## Fe2SiP (space group Pmc2_1, No. 26), alternating spin-up and spin-down (100) planes
GGA-PBE results
mass density: 6.247 g/cm^3
average nearest-neighbour interatomic distance: 2.263 Å

## Co3TeO6 (tricobalt tellurate) (space group R-3, No. 148)
GGA-PBEsol results
net magnetization: 0.90 μB/atom

## Bi2O2Se (space group I4/mmm)
SevenNet-0 (machine-learned potential) results
volume: 19.1 Å³/atom
observed: volume 18.49 Å³/atom (diffraction)

## Ru2CaPbO6 (space group I-42m, No. 121), -3% [100] uniaxial strain
GGA-PBE results
average DOS within approximately ±0.2 eV of the Fermi level: 0.532 states/eV per atom
degree of spin polarisation around EF: -40.08 %
maximum site-projected spin moment: 0.934 Bohr magnetons
strain-induced change in total energy: 5.174 meV per atom
uniaxial tensile stress (negative in compression): -4.577 GPa

## Sn2AuCo2Cu (space group P-3m1, No. 164)
GGA-PBE results
volume: 15.5 Å³/atom

## CrWSe4 (space group P-6m2, No. 187), sheared by +3% between the [1-100] and [0001] axes
rev-vdW-DF2 results
average nearest-neighbour interatomic distance: 2.487 Å
min. Cr–1NN distance: 2.437 Å
maximum first-shell bond length around chromium: 2.442 Å

## face-centered cubic elemental silver, at p = 12 GPa
PET-MAD-S 1.6 (machine-learned potential) results
volume: 15.7 Å³/atom
observed: Ag (Fm-3m) at ambient pressure: volume 17.05 Å³/atom (293 K, diffraction)

## CaTiO3 (space group R-3)
GGA-PBEsol results
remark: without LO-TO splitting
highest optical phonon frequency at Γ: 691 cm-1

## SnMg2SiO6 (space group R3, No. 146), (10-10) in-plane biaxial strain of +0.75%
GGA-PBE results
strain-induced change in total energy: 1.005 meV per atom
average of the two in-plane principal stresses (tension taken as positive): 2.188 GPa

## NbBi2Y4SbS14 (space group C2/m, No. 12)
GGA-PBE results
mass density: 4.399 g/cm^3
average nearest-neighbour interatomic distance: 2.596 Å
lattice parameter a: 15.89 Å
b-axis lattice constant: 8.953 Å
lattice constant c: 9.336 Å
interaxial angle β in the conventional cell: 125.2 °

## ZrSnSe4 (space group I-4, No. 82), (001) in-plane biaxial strain of +1%
r²SCAN results
directionally averaged hole effective mass (harmonic mean): 0.897 m0
strain-induced change in total energy: 0.110 meV per atom
average of the two in-plane principal stresses (tension taken as positive): 0.071 GPa

## V4NbSi3 (space group I4/mcm, No. 140)
r²SCAN results
volume: 13.6 Å³/atom